Computed values

compound, symmetry, functional, computed bandgap energy [eV], experiment
CdSnO3, #12, HSE06@PBE, 1.83, CdSnO3 (Pnma): band gap = 3.0 eV (powder)